Simulation summary

Task: estimate the r²SCAN result for fluorite-type nickel disilicide.
Answer: phonon-limited resistivity at 300 K 11.5 μΩ cm
Experiment gives NiSi2 (Fm-3m) a resistivity of 50 μΩ cm.

Task: estimate the HSE06 result for IrNbW$_2$ in P4$_2$/mmc, no. 131.
Answer: density of states within about 0.2 eV of the Fermi level 0.883 states/eV per atom

Q: What does GGA-PBEsol give for ZnHg$_2$CdS$_4$ in Cm, no. 8 (-0.5% uniaxial strain along [100])?
A: The energy relative to the unstrained cell is 0.133 meV/atom and the uniaxial stress, positive in tension is -0.362 GPa.

Q: What does r²SCAN give for Au$_2$ScLuO$_6$ in P2/m, no. 10 (on the lattice of ScGaAu2O6) (remark: without LO-TO splitting)?
A: The highest zone-center phonon is 847 cm⁻¹.

Q: What does LDA give for MoNb$_2$ZrS$_8$ in P3m1, no. 156?
A: The magnetic moment is 0.00 μB per atom.

Q: What does r²SCAN give for Sn$_2$Pb$_3$SeTe$_4$ in I4mm, no. 107 (+2.4% uniaxial strain along [100], other dimensions held)?
A: The lowest optical phonon at the zone centre (negative if imaginary) is -55.69 cm⁻¹.

Task: estimate the GGA-PBEsol result for LuAg2In in I4/mmm (remark: doubtful: the k-mesh, or the interpolation on it, may be too coarse).
Answer: lattice constant a 4.782 Å and lattice constant c 6.884 Å

Task: estimate the PET-OMat-S (machine-learned potential) result for Pt$_3$Co in Pm-3m, no. 221 (-1.5% biaxial strain in the (001) plane).
Answer: lowest optical phonon at the zone centre (negative if imaginary) 100.8 cm⁻¹

Q: What does r²SCAN give for A-type Y2O3 in P-3m1 (+2.4% biaxial strain in the (0001) plane)?
A: The energy relative to the unstrained cell is 13.58 meV/atom and the mean in-plane stress, positive in tension is 6.471 GPa.

Q: What does HSE06 give for BaSe3 in P-421m (on the lattice of BaTe3)?
A: The calculated band gap is 1.80 eV.
In the lab, unstrained BaSe3 (P-421m) shows a band gap of 1.6 eV (powder, optical absorption edge).

Task: estimate the r²SCAN result for Ga5PAs3Sb in R3m (+2.25% uniaxial strain along [11-20], other dimensions held).
Answer: lowest optical phonon at the zone centre (negative if imaginary) 41.36 cm⁻¹

Task: estimate the r²SCAN+SOC result for Rh$_2$BaGeP in Fmm2, no. 42.
Answer: density of states within about 0.4 eV of the Fermi level 0.432 states/eV per atom

Task: estimate the r²SCAN result for Al$_3$InP$_3$Sb in Pmm2, no. 25 (on the lattice of GaAl3P3Sb).
Answer: calculated smallest direct gap 1.229 eV

Q: What does r²SCAN give for Ag$_4$PdSr in P-6m2, no. 187?
A: The lattice constant a is 5.612 Å, the lattice constant c is 4.580 Å, the density is 8.313 g/cm³ and the mean distance to the nearest neighbour is 2.871 Å.

Task: estimate the r²SCAN result for manganese selenide (MnSe) in Cmc2$_1$, no. 36.
Answer: largest spin moment on one atom 4.388 μB

Q: What does r²SCAN give for In$_2$ZnCu$_2$Se$_4$S in Cm, no. 8?
A: The highest zone-centre vibration of the computed cell is 317.8 cm⁻¹ and the energy of mixing from Cu2ZnIn2S5 and Cu2ZnIn2Se5 in the Cm structure is 0.923 meV/atom.